DFT results

crystal; symmetry; system; measured; method; remark; result
SrZnOTe; Cmc21; -; -; r2SCAN+rVV10; -; hole effective mass m_h* harmonically averaged over directions 0.371 m0
GaSn2Sb; I-42d; (110) surface, 9.0 Å film; -; r2SCAN meta-GGA; -; WF 4.25 eV
niobium manganese sulfide NbMn₂S₆; No. 12; 2D slab, 2 monolayers; -; PBEsol+DMFT; -; "largest paramagnetic-state d-shell local moment at long times 2.724 Bohr magnetons; maximum short-time (τ = 0) d-shell moment 3.044 Bohr magnetons"
H2 Na6 Se1 Te1; No. 225; -; -; DFT (PBEsol); -; calculated E_g 2.66 eV
Mg-Sc-Ni compound Mg₂Sc₃Ni₂; -; slab cut parallel to the (110) plane, ≈11-Å-thick layer with the outermost Mg substituted by In, indices in the ordered crystal's lattice basis; -; HSE06 hybrid DFT; -; "DOS near E_F (about ±0.2 eV) 0.514 states/eV per atom; maximum site-projected spin moment 0.512 Bohr magnetons"
Sc-Zn-Al compound Sc₂ZnAl; No. 123; (110) slab, film 7.0 angstroms in thickness; -; mBEEF; doubtful: it includes the strain energy of another functional's geometry; E_surf 1.38 J m-2
ordered Mg₀.₅Cd₀.₅B₂; No. 47; -; -; DFT (PBEsol); -; cell volume per atom 10.2 Å3/atom
(11-20) C2 N2 Nb1 Zr3 surface; No. 166; film 6.4 angstroms in thickness; -; HSE06 hybrid DFT; -; WF 3.18 eV
magnesium iron oxide Mg₂FeO₄; No. 70; neutral O interstitial (Oᵢ), 28-site supercell; -; MS1; -; "DOS near E_F (about ±0.4 eV) 0.285 states/eV per atom; electron spin polarization in an energy window around E_F 99.31 %; total magnetic moment per cell 16 Bohr magnetons; maximum site-projected spin moment 3.671 Bohr magnetons"
Fe-Pt-Cu compound FePt₃Cu₂; No. 65; -; -; r2SCAN meta-GGA; -; "DOS near E_F (about ±0.4 eV) 0.475 states/eV per atom; electron spin polarization in an energy window around E_F -28.11 %; Voigt–Reuss–Hill shear modulus 74.47 GPa; Young's modulus (Voigt–Reuss–Hill average) 200.3 GPa; maximum site-projected spin moment 3.501 Bohr magnetons; VRH Poisson's ratio 0.345"
Hf-Rh-Pt compound Hf₃Rh₄Pt; No. 123; -; -; r2SCAN meta-GGA; -; "length of lattice vector a 4.350 Å; unit cell dimension c 6.912 Å; calculated density 14.50 g/cc; mean nearest-neighbour (NN) spacing 2.744 Å; mean interatomic distance between platinum and its 14 nearest neighbouring atoms 3.000 Å"
germanium disulfide (GeS₂); No. 43; (010) slab, film 20.7 angstroms in thickness; -; HISS; doubtful: it includes the strain energy of another functional's geometry; E_surf 0.29 J m-2
ordered PdTeSe₀.₅S₀.₅; -; Cl at the Se position (Cl_Se) in a sheet, substitution level 1/4; -; optB88-vdW; doubtful: it includes the strain energy of another functional's geometry; energy of substitution -0.50 eV
Sr-Ag-Bi compound SrAgBi; No. 62; (010) slab, film 9.9 angstroms in thickness; -; r2SCAN meta-GGA; -; EA 3.42 eV
In4 S2 Se3; No. 12; Sb at the Se position (Sb_Se) (5-fold site), dopant: Sb, 11.1%; -; r2SCAN+SOC; -; DOS near E_F (about ±0.4 eV) 0.223 states/eV per atom
calcium palladium gallium germanide Ca₃PdGa₃Ge₂; No. 157; Al at the Ge position (Al_Ge), substitution level 1/6; -; MACE-MPA-0 (machine-learned potential); -; energy of substitution 0.93 eV
sodium uranium oxide Na₂UO₃; No. 12; (010) slab, film 10.2 angstroms in thickness; -; r2SCAN meta-GGA; -; EA 1.94 eV
Fe-Pt-Ni compound Fe₂Pt₄Ni₃; No. 12; (110) slab, film 10.2 angstroms in thickness; -; PET-OMat-S (machine-learned potential); -; E_surf 2.17 J m-2
Al3 Cu1 P2 Se2; No. 115; Sn at the P position (Sn_P), substitution level 1/8; -; DFT (PBEsol); -; energy of substitution 2.59 eV
zinc-blende MnSe; F-43m; -; -; SevenNet-l3i5 (machine-learned potential); -; "Voigt–Reuss–Hill shear modulus 5.41 GPa; Young's modulus (Voigt–Reuss–Hill average) 15.72 GPa; single-crystal elastic constant C11 60.76 GPa; single-crystal elastic constant C12 53.89 GPa; single-crystal elastic constant C44 7.33 GPa; VRH Poisson's ratio 0.453"
yttrium gold silicide YAu₂Si₂; No. 139; As at the Si position (As_Si), substitution level 1/10; -; r2SCAN meta-GGA; -; energy of substitution 0.36 eV
Ta2Co; I4/mcm; -; volume = 15.49 Å³/atom (diffraction); r2SCAN meta-GGA; -; cell volume per atom 15.3 Å3/atom
yttrium lutetium scandium oxide Y₂LuScO₆; No. 14; (001) slab, film 8.6 angstroms in thickness; -; r2SCAN+D3(BJ)-ATM; -; calculated E_g 3.39 eV
Y-Rh-Au compound Y₂Rh₃Au; No. 166; Pd at the Au position (Pd_Au), substitution level 1/4; -; HSE06 hybrid DFT; -; DOS near E_F (about ±0.4 eV) 0.600 states/eV per atom
barium zinc antimonide BaZn₂Sb₂; No. 129; (100) slab, film 10.1 angstroms in thickness; -; DFT-LDA; -; WF 3.86 eV
Hf-Mn-Ga compound Hf₂Mn₃Ga; No. 194; (10-10) slab, film 8.5 angstroms in thickness; -; DFT (PBEsol); -; E_surf 2.77 J m-2
Ba7Sb4O; C2/m; (001) surface, 9.7 Å film; -; HLE16; -; calculated E_g 1.67 eV
Zn4STe3; Amm2; neutral Te-on-Zn antisite (next to 1 S and 3 Te), 32-atom cell, from the pure elements; -; PET-OMat-S+D3(BJ) (machine-learned potential); -; defect formation energy 2.40 eV
Mg-Gd compound Mg₃Gd; No. 225; (110) slab, film 7.7 angstroms in thickness; -; DFT (PBEsol); not the ground state; "mean nearest-neighbour (NN) spacing 3.093 Å; extent of the slab's atomic coordinates along the surface normal 5.321 Å; minimum nearest-neighbour distance 3.030 Å"
B4PAs2Sb; R3m; neutral Sb-on-P antisite, 32-atom cell, from the pure elements; -; MACE-MPA-0 (machine-learned potential); -; defect formation energy 1.67 eV
cadmium fluoride (CdF₂); No. 136; (110) slab, film 10.8 angstroms in thickness; bulk CdF2 (Fm-3m): smallest direct gap = 8.7 eV; WC; -; calculated lowest direct bandgap 2.429 eV
Ru2PtNiAl4; P4mm; (110) surface, 6.4 Å film; -; DFT (PBEsol); -; calculated E_g 0.00 eV